First-principles data

C1 Ta1 (F-43m), +6.75% shear strain between [001] and [110] / PBE / lowest optical-branch frequency at the BZ center (negative for an imaginary mode) 614.7 cm^-1
HfZrO4 (I41/a), +3% biaxial strain in the (001) plane / rVV10 / conduction-band effective mass 0.84 m0
Ca3 P1 Sb1 (Pmm2) / r2SCAN+D3(BJ) / V/N 34 Å³/atom
Pb1 S1 Sn1 Te1 (P4/mmm), at 1 GPa / r2SCAN / calculated bandgap 0.0 eV
ordered Hf$_{0.25}$Zr$_{0.75}$N (Cmmm) / vdW-DF-C09 / lowest optical-branch frequency at the BZ center (negative for an imaginary mode) 138.3 cm^-1
Ga2Al3As5 (I-4m2), +1.6% biaxial strain in the (001) plane, other dimensions held / r2SCAN+D3(BJ) / conduction-band effective mass 0.12 m0
rock-salt HfN (Fm-3m), -1% biaxial strain in the (001) plane / PBEsol / V/N 11 Å³/atom; vs measured: unstrained HfN (Fm-3m): volume = 11.53 Å³/atom (diffraction)
InAlSb2 (P3m1) / HSE06@PBE / calculated bandgap 1.1 eV